When Al5BN4P2 [P3m1] is calculated with DFT-LDA, the unit cell dimension a is 3.165 Å and the cell parameter along the c axis is 16.25 Å.
When tetragonal TiCoCuAl [P4mm] is calculated with GGA-PBEsol, the unit cell dimension a is 2.810 Å, the cell parameter along the c axis is 6.434 Å, the mass density is 6.452 g/cm3, the avg. NN distance rNN is 2.498 Å and the shortest interatomic distance d_min is 2.475 Å.
When chalcopyrite CuInSe₂ [I4̄2d] is calculated with GGA-PBEsol, the unit cell dimension a is 5.767 Å, the cell parameter along the c axis is 11.61 Å, the mass density is 5.786 g/cm3, the avg. NN distance rNN is 2.452 Å and the shortest interatomic distance d_min is 2.396 Å. In the lab, it shows a = 5.789, c = 11.612 Å (chalcopyrite, 298 K) and a density of 5.77 g/cm³ (chalcopyrite).
We ran r²SCAN on S-site Se (Se_S) in trigonal BaNa₂S₂ [P3̄m1] (substituted fraction x = 1/12) and found that its unit cell dimension a is 4.579 Å, its cell parameter along the c axis is 7.487 Å, its average distance from the impurity site to the 7 nearest atoms is 3.053 Å and its relative change in mean atomic volume is 0.884 %.
When trigonal SrMg₂N₂ [P3̄m1] is calculated with GGA-PBE, the unit cell dimension a is 3.639 Å, the cell parameter along the c axis is 6.393 Å, the mass density is 3.719 g/cm3, the avg. NN distance rNN is 2.293 Å and the shortest interatomic distance d_min is 2.177 Å. In the lab, it shows a = 3.622, c = 6.359 Å.
When S-site As (As_S) (site 2 of 2) in monoclinic Pb₄S₂SeTe [Cm] (doped with 12.5% arsenic) is calculated with GGA-PBE, the unit cell dimension a is 14.56 Å, the unit-cell edge length b is 4.377 Å and the average distance from the impurity site to the 6 nearest atoms is 3.024 Å.
We ran GGA-PBEsol on Mn6Ni16Ge7 [Fm-3m] and found that its unit cell dimension a is 11.18 Å. In the lab, it shows a = 11.41 Å (Mg6Cu16Si7 type, x-ray diffraction).
When In4PAs3 [Pm] is calculated with GGA-PBEsol, the unit cell dimension a is 7.005 Å, the unit-cell edge length b is 4.255 Å, the cell parameter along the c axis is 7.377 Å, the mass density is 5.400 g/cm3, the avg. NN distance rNN is 2.593 Å and the cell angle beta (conventional cell) is 90.02 degrees.
We ran GGA-PBE on tetragonal TlGaTe₂ [I4/mcm] and found that its unit cell dimension a is 8.625 Å, its cell parameter along the c axis is 6.911 Å, its mass density is 6.838 g/cm3, its avg. NN distance rNN is 2.876 Å and its average distance from Ga to its 4 nearest neighbors is 2.683 Å. In experiments on it, a = 8.429, c = 6.865 Å (diffraction).
We ran GGA-PBE on orthorhombic HfTi₂Nb₃N₆ [Pmm2] and found that its unit cell dimension a is 3.103 Å, its unit-cell edge length b is 4.376 Å, its cell parameter along the c axis is 9.391 Å, its mass density is 8.296 g/cm3, its avg. NN distance rNN is 2.170 Å and its average distance from Nb to its 6 nearest neighbors is 2.223 Å.
We ran PBE+D3(BJ) on P substituting for Se in NbMoS2Se2 [P-6m2] (1 in 8) and found that its unit cell dimension a is 3.269 Å, its cell parameter along the c axis is 12.35 Å, its average distance from the impurity site to the 3 nearest atoms is 2.425 Å and its relative change in mean atomic volume is -0.602 %.
We ran PBE+D3(BJ) on rhombohedral SbGaSe₂Te [R3m] and found that its unit cell dimension a is 3.927 Å, its cell parameter along the c axis is 28.11 Å, its mass density is 6.331 g/cm3, its avg. NN distance rNN is 2.758 Å and its mean spacing of neighbouring layers is 9.369 Å.
We ran rVV10 on Nb-site Ta (Ta_Nb) in hexagonal NbWS₄ [P6̄m2] (substituted fraction x = 1/4) and found that its unit cell dimension a is 3.291 Å, its cell parameter along the c axis is 12.34 Å, its average distance from the impurity site to the 6 nearest atoms is 2.478 Å and its relative change in mean atomic volume is 0.060 %.
When orthorhombic NbVP₂ [Imm2] is calculated with GGA-PBE, the unit cell dimension a is 3.241 Å, the unit-cell edge length b is 3.284 Å, the cell parameter along the c axis is 11.04 Å, the mass density is 5.815 g/cm3, the avg. NN distance rNN is 2.446 Å and the shortest interatomic distance d_min is 2.408 Å.
We ran r²SCAN on Sn-site Ag (Ag_Sn) in rhombohedral SnSb₂S₂Te₂ [R3̄m] (doped with 25% silver) and found that its unit cell dimension a is 4.125 Å, its cell parameter along the c axis is 37.84 Å, its average distance from the impurity site to the 6 nearest atoms is 2.804 Å and its relative change in mean atomic volume is -2.236 %.
When Mo-site Sb (Sb_Mo) in trigonal WMoSe₃Te [P3m1] (substituted fraction x = 1/4) is calculated with r2SCAN+rVV10, the unit cell dimension a is 3.461 Å, the cell parameter along the c axis is 13.18 Å, the average distance from the impurity site to the 6 nearest atoms is 2.687 Å and the relative change in mean atomic volume is 4.070 %.
We ran r2SCAN+D3(BJ) on monoclinic In₆Se₅S [Cm] and found that its unit cell dimension a is 20.76 Å, its unit-cell edge length b is 3.998 Å, its cell parameter along the c axis is 8.709 Å, its mass density is 5.316 g/cm3, its avg. NN distance rNN is 2.614 Å and its cell angle beta (conventional cell) is 105.4 degrees.
We ran GGA-PBE on phenacite-type Ge₃N₄ and found that its unit cell dimension a is 8.156 Å and its cell parameter along the c axis is 3.124 Å. Experimentally, it has a = 8.028, c = 3.077 Å (β).
We ran PBE+D3(BJ) on Se-site As (As_Se) in trigonal HfSe₂ [P3̄m1] (biaxial ε∥ = -0.75% on (0001), doping level 1/18) and found that its unit cell dimension a is 3.687 Å, its cell parameter along the c axis is 6.024 Å, its average distance from the impurity site to the 3 nearest atoms is 2.650 Å and its relative change in mean atomic volume is -1.164 %.
We ran r²SCAN on Bi substituting for Ti in Sr3HfTi2O9 [P-3m1] (1 in 4) and found that its unit cell dimension a is 5.697 Å, its cell parameter along the c axis is 7.086 Å, its average distance from the impurity site to the 6 nearest atoms is 2.165 Å and its relative change in mean atomic volume is 5.586 %.
When In-site W (W_In) in rhombohedral InGaAl₂O₆ [R3] (substituted fraction x = 1/4) is calculated with GGA-PBE, the unit cell dimension a is 5.070 Å, the cell parameter along the c axis is 13.49 Å, the average distance from the impurity site to the 6 nearest atoms is 2.127 Å and the relative change in mean atomic volume is 0.018 %.
When Ti-site Bi (Bi_Ti) (6-fold site) in epsilon-TiO (substituted fraction x = 1/18) is calculated with GGA-PBE, the unit cell dimension a is 5.062 Å, the cell parameter along the c axis is 2.969 Å, the average distance from the impurity site to the 6 nearest atoms is 2.382 Å and the relative change in mean atomic volume is 4.825 %.
When orthorhombic Au₃In [Pmmn] is calculated with DFT-LDA, the unit cell dimension a is 4.677 Å, the unit-cell edge length b is 5.871 Å, the cell parameter along the c axis is 5.114 Å, the mass density is 16.69 g/cm3, the avg. NN distance rNN is 2.884 Å and the shortest interatomic distance d_min is 2.881 Å. As measured, it has a = 4.746, b = 5.864, c = 5.168 Å (diffraction, on the paper's own axes).
When an ultrathin sheet of Sn₂GeS₂Se₄ is calculated with GGA-PBEsol, the unit cell dimension a is 3.675 Å, the unit-cell edge length b is 19.07 Å and the thickness d from the bottommost to the topmost atom is 3.183 Å.